Computed values

Crystal & Space group & Case & experiment & Theory & Result \\
\hline
monoclinic ZrHfO$_{4}$ & Pc & (001) biaxial strain, ε = -1.6% & - & SCAN & theoretical smallest direct gap 4.707 eV \\
antifluorite Mg$_{2}$Si & - & - & volume = 21.34 Å³/atom (diffraction) & PBEsol & volume 21.1 Å³ per atom \\
orthorhombic NbV$_{2}$TaSi$_{4}$ & Pmmm & using the TaZr$_{2}$NbSi$_{4}$ cell parameters & - & PBE & density of states within about 0.2 eV of the Fermi level 0.757 states/eV per atom \\
monoclinic InLuO$_{3}$ & C2/m & - & - & WC & formation energy -2.56 eV per atom \\
rhombohedral Al$_{2}$PAs & R3m & - & - & PBE & formation energy -0.56 eV per atom \\
orthorhombic TaNbO$_{4}$ & Cmmm & - & - & PBE+U & volume 12.0 Å³ per atom \\
cubic ZrSnCaSrO$_{6}$ & F$\bar{4}$3m & - & - & HSE06 & theoretical smallest direct gap 5.529 eV \\
Li2NbBiSe6 & R-3 & - & - & PBEsol & formation energy -0.50 eV per atom \\